Computed values

With MS-B86bl, we obtain for CoNiAgAl (Pmm2) a V/N of 13.2 Å³/atom.
Calculations on ScAl2N3 (P3m1) with r2SCAN (remark: without LO-TO splitting) yield a maximum zone-center phonon frequency (no LO-TO splitting) of 790 cm-1.
With r2SCAN, we obtain for In₂Al₃Sb₅ (R3m) a V/N of 31.7 Å³/atom.
With PBEsol, we obtain for Li₂MgCdSb₂ (P-4m2) a V/N of 24.0 Å³/atom.
With r2SCAN, we obtain for Li₄SrP₂ (R-3m) a calculated E_g of 1.36 eV.
Calculations on AuCu₄InSn₂ (Pmm2) with optB86b-vdW (remark: doubtful: it includes the strain energy of another functional's geometry) yield an AuCu₄Sn₃–AuCu₄In₃ mixing energy (Pmm2 endmembers as reference) of 4.121 meV/atom.
With PBEsol, we obtain for ScAgZn₂ (Fm-3m) a V/N of 15.9 Å³/atom.
With HSE06, we obtain for Cs₂K₂OBr₂ (I4/mmm) a ρ_calc of 3.360 g cm⁻³, a ⟨d_NN⟩ of 2.950 Å, an a-axis length of 5.323 Å and an average of the 9 shortest interatomic distances from the Br site of 3.703 Å.
Calculations on InAl3As4 (P3m1) with rev-vdW-DF2 (remark: without LO-TO splitting) yield a maximum zone-center phonon frequency (no LO-TO splitting) of 365 cm-1.
Calculations on Pb₃Zr₂SnO₉ (P3m1) (lattice fixed to that of Pb₃Zr₂TiO₉) with HSE06 yield a calculated lowest direct band-gap energy E_dir of 4.147 eV.
Calculations on rutile HfO₂ with HSE06 yield a calculated E_g of 5.64 eV. In experiments on HfO2 (amorphous), the band gap is 5.7 eV (electron energy loss spectroscopy).
Calculations on Mg₄ZnCdS₆ (C2/m) with HSE06 yield a bulk modulus B of 82 GPa.
With PBEsol, we obtain for CrTiSi₃C₅ (P3m1) (+0.5% (0001) biaxial strain) a maximum local spin moment of 1.698 μB, an E_strained − E_unstrained of 0.736 meV/atom and a half-trace of the in-plane stress tensor (compression negative) of 2.153 GPa.
With r2SCAN, we obtain for NaLiH4O2BrI (Pm) (at 2 GPa) a V/N of 14.5 Å³/atom.
Calculations on Ga₄PSb₃ (P3m1) (lattice fixed to that of In₄PSb₃) with r2SCAN yield a lowest ω_opt(Γ) (< 0 if imaginary) of 40.33 cm-1.
With PET-OMat-S (machine-learned potential), we obtain for TaRuNiCu (Pmmm) (-1.6% biaxial strain in the (001) plane) an E_strained − E_unstrained of 8.851 meV/atom and a half-trace of the in-plane stress tensor (compression negative) of -6.849 GPa.
Calculations on HfGe₂ (P6₂22) with r²SCAN-L yield a V/N of 17.7 Å³/atom. In the lab, HfGe2 (Cmcm) shows a volume of 18.03 Å³/atom (diffraction).
Calculations on Zr₂AuC (P6₃/mmc) with PBEsol (remark: without LO-TO splitting) yield a maximum zone-center phonon frequency (no LO-TO splitting) of 538 cm-1.
With rVV10, we obtain for InGa₃Se₄I₄ (P1) an average electron effective mass of 0.20 m_e.
Calculations on Cd2SeS (P3m1) (3 + 3 superlattice) with PBEsol (remark: doubtful: the k-mesh, or the interpolation on it, may be too coarse) yield a κ_l,avg (300 K) of 5.722 W/(m·K), a lattice thermal conductivity perpendicular to the c axis at 300 K of 6.233 W/(m·K), a c-axis phonon thermal conductivity κ_ph at T = 300 K of 4.701 W/(m·K) and an average lattice thermal conductivity of the isotopically pure crystal at 300 K of 5.856 W/(m·K).
Calculations on Co₂RhNi₃Mg₆ (Immm) (-2% (001) biaxial strain) with r2SCAN yield a lowest ω_opt(Γ) (< 0 if imaginary) of 88.14 cm-1.
Calculations on Nb₄Rh (R-3m) with MACE-MPA-0 (machine-learned potential) yield a lowest ω_opt(Γ) (< 0 if imaginary) of 117.1 cm-1.
With HSE06, we obtain for Mg2ZrS4 (C2/m) a calculated E_g of 2.16 eV.
With HSE06, we obtain for Zr₂CrAu (Fm-3m) (remark: doubtful: a missing or small moment may come from starting with too little spin, or none) a heat of formation of 0.16 eV/atom.
With SevenNet-0 (machine-learned potential), we obtain for Li₂PbSe₃ (Imm2) (remark: doubtful: it relaxed to a cell whose proportions differ from the given one's by over 8%) a bulk modulus B of 29 GPa.
With WC, we obtain for CdZn₄SSe₄ (I-4m2) (remark: without LO-TO splitting) a maximum zone-center phonon frequency (no LO-TO splitting) of 305 cm-1.
Calculations on GaAl₃Sb₄ (Pmm2) with HSE06 yield a calculated E_g of 1.39 eV.
Calculations on W8Hg (I4/mmm) (+3.6% uniaxial strain along [001]) with HISS yield a density of states N(E) averaged over approximately E_F ± 0.2 eV of 0.529 states/eV per atom, an E_strained − E_unstrained of 23.55 meV/atom and a uniaxial stress (tension positive) of 12.64 GPa.
Calculations on Na2YBiSe4 (P2/m) (on the lattice of Na2AcBiSe4) with MACE-MPA-0 (machine-learned potential) yield a lowest ω_opt(Γ) (< 0 if imaginary) of 17.48 cm-1.
Calculations on CuAlSe₂ (P4₂/m) with HSE06+D3(BJ) yield a calculated lowest direct band-gap energy E_dir of 3.961 eV. In the lab, CuAlSe2 (I-42d) shows a band gap of 2.67 eV (295 K).
With PBEsol+SOC, we obtain for TiNbVW (F-43m) (-0.75% biaxial strain in the (001) plane) a density of states N(E) averaged over approximately E_F ± 0.2 eV of 1.664 states/eV per atom and an average band velocity magnitude at E_F of 3.765 10⁵ m/s.
With PBEsol, we obtain for Na₂MnSnS₄ (I-4) (+3% (001) biaxial strain) (remark: doubtful: it relaxed to a cell whose proportions differ from the given one's by over 8%) a magnetic moment of 0.00 μB per atom.